DFT results

| compound | space group | case | method | remark | result | measured |
|---|---|---|---|---|---|---|
| RuIn3 | P42/mnm | - | Boltzmann equation in the hybrid HSE06 | - | off-diagonal fraction κ_OD/κ_L at room temperature from phonon Boltzmann transport at the HSE06 level 4.60 %; κ_lat anisotropy (most conductive over least conductive direction) at room temperature in HSE06 1.2; lowest principal lattice thermal conductivity κ_lat at room temperature with the HSE06 hybrid functional 3.77 W/m-K; HSE06 average phonon linewidth-to-frequency ratio at room temperature 1.1 %; direction-averaged lattice thermal conductivity κ_lat at room temperature from the HSE06 phonon BTE 4.28 W/m-K | thermal conductivity = 5.5 W/(m K) (300 K, less the electrons' part, lattice part) |
| Al2 C1 Sc6 | Fm-3m, no. 225 | - | r2SCAN | - | ΔE_f -0.50 eV/atom | - |
| Pt2 Sn1 Y1 | P63/mmc, no. 194 | - | r²SCAN, from the optical spectrum | - | free-carrier plasma frequency ω_p 4.79 eV | - |
| rock-salt SnTe | Fm-3m | - | r²SCAN+rVV10 | - | shear modulus of elasticity 32 GPa; E-modulus 78 GPa | shear modulus = 19.7 GPa (ultrasonic pulse echo), Young's modulus = 51.2 GPa (ultrasonic pulse echo) |
| C1 Sc2 | P-3m1, no. 164 | - | r2SCAN | - | cell volume per atom 18.1 Å³ per atom | - |
| Cu1 O8 W2 Y1 | P2/c, no. 13 | - | r²SCAN+rVV10 | - | shear modulus of elasticity 37 GPa; E-modulus 99 GPa | - |
| Ga1 O4 Sc1 Zn1 | R3m, no. 160 | - | DD-r²SCANH with spin-orbit coupling | - | calculated electronic band gap 5.24 eV | - |
| TaNi6In | P4/mmm | - | r²SCAN+rVV10 | - | ΔE_f -0.24 eV/atom | - |
| Bi3 La4 Te1 | I4/mmm, no. 139 | - | r2SCAN | - | net magnetization 0.00 μB per atom | - |
| KRh2As2 | I4/mmm | - | r²SCAN+rVV10 | - | ΔE_f -0.69 eV/atom | - |
| Al4 Ni1 Y1 | Cmcm, no. 63 | - | phonons alone in r²SCAN, at 300 K | - | r2SCAN electron mean free path at room temperature 9.8 nm | - |
| cubic LaAlO3 | Pm-3m, no. 221 | - | r²SCANh | - | cell volume per atom 10.8 Å³ per atom | volume = 11.08 Å³/atom (diffraction) |
| Cd2 O1 Ti4 | C2/m, no. 12 | - | r2SCAN | - | spectral width of the hyperbolic region 0.00 eV; C* (CIE L*C*h) 2; L* colour parameter 77.3; redness (a*) 1; yellowness (b*) 2; lowest of the three principal plasma energies 1.60 eV | - |
| NiAsO3 | P-31m | temperature: 300 | Boltzmann equation in r²SCAN+U | without scattering by spins | average lattice thermal conductivity at room temperature from the Boltzmann transport equation with r2SCAN+U 19.08 W/m-K; minimum over directions of the lattice thermal conductivity κ_l at room temperature from Boltzmann transport using r2SCAN with a Hubbard U correction 14.74 W/m-K; κ_lat anisotropy ratio (max/min) at room temperature from BTE calculations using r2SCAN with a Hubbard U correction 1.44 | - |
| Tl5Pb4 | I4/mmm | - | r2SCAN | - | shear modulus of elasticity 7 GPa; E-modulus 19 GPa | - |
| Fe1 Si2 | Cmce, no. 64 | - | r2SCAN | - | ΔE_f -0.28 eV/atom | formation enthalpy = -19.4 kcal/mol (β-lebeauite, 298 K) |
| TiS3 | P21/m | - | rev-vdW-DF2 | - | ρ 3.25 g/cm3; formation energy with respect to competing phases -40 meV per atom | density = 3.25 g/cm³ (x-ray) |
| ordered SrSe0.75S0.25 | Pm-3m, no. 221 | - | r²SCAN+rVV10 | - | calculated smallest direct gap 2.65 eV | - |
| Al1 B1 Fe2 O5 | Pbam, no. 55 | - | r²SCAN+U | - | ρ 4.48 g/cm3; formation energy with respect to competing phases 1 meV per atom | - |
| Ni1 Si1 Sr2 | P21/m, no. 11 | - | r2SCAN | the magnetic order is undecided | largest atomic magnetic moment 0.17 μ_B; saturation magnetic polarisation J_s 0.00 T; absolute spin polarisation at the Fermi level 52 %; energy by which FM order is favored over the best competing order 3 meV per magnetic atom | - |
| Ag2 Be1 Sn1 Te4 | I-4, no. 82 | temperature: 300, mass of: Te, mass: 32.1 | Boltzmann equation in r²SCAN, with Te's mass set to 32.1 | - | κ_l,avg (300 K, BTE, r2SCAN, mass of one element modified) 1.79 W/m-K; lattice thermal conductivity along the most conductive direction at room temperature (BTE, r2SCAN, atomic mass of one element changed) 1.85 W/m-K; κ_lat along the lowest-conductivity axis (T = 300 K, BTE, r²SCAN, mass of one atomic species changed) 1.66 W/m-K; ratio of κ_ph along the most conductive direction to that along the least conductive at room temperature with one element assigned a different mass (Boltzmann transport, r²SCAN meta-GGA) 1.11; mean phonon thermal conductivity of the isotopically pure crystal at room temperature from the Boltzmann transport equation in r2SCAN, with the mass of one element altered 1.80 W/m-K; mean phonon Γ/ω at room temperature (r2SCAN BTE, atomic mass of one species altered) 3.46 % | - |
| rock-salt BaO | - | - | HSE06 | - | calculated electronic band gap 3.27 eV | band gap = 4.2 eV (single crystal) |
| orthorhombic LiTiO(PO4) | - | - | r²SCAN+U | - | ρ 3.22 g/cm3; formation energy with respect to competing phases -9 meV per atom | - |
| Dy2 Mg1 O6 Ti1 | P21/c, no. 14 | - | PBE0 | - | ε_inf 4.19; lowest Γ-point optical vibrational wavenumber 82 cm⁻¹; maximum phonon frequency ω_max at Γ (with NAC) 721 cm⁻¹ | - |
| Al2 La3 | Immm, no. 71 | (0 0 1) surface plane | r2SCAN | - | surface energy γ 0.91 J/m² | - |
| Pt2In3 | P-3m1 | - | r2SCAN | - | electrical resistivity at 300 K 9.1 uOhm cm | - |
| O8 Ti1 W2 | C2/c, no. 15 | - | r²SCAN+rVV10 | - | K_0 136 GPa | - |
| ordered AgIn0.5Ga0.5Se2 | I-42m, no. 121 | - | r2SCAN | - | cell volume per atom 26.4 Å³ per atom | - |
| Nd2 Rh4 Sn3 | Cmce, no. 64 | (1 1 1) surface plane | r2SCAN | - | surface energy γ 1.18 J/m² | - |
| K2 S7 Sb4 | C2/c, no. 15 | - | r²SCAN with independent particles and HSE06's gap, at long wavelengths | - | long-wavelength birefringence in the independent-particle approximation 0.354; static refractive index in the independent-particle approximation 2.72 | - |
| andalusite (Al2SiO5) | - | - | r²SCAN+rVV10 | - | net magnetization 0.00 μB per atom | - |
| Er3 Pt2 Si3 | Cmcm, no. 63 | - | r2SCAN | - | shear modulus of elasticity 72 GPa; E-modulus 181 GPa | - |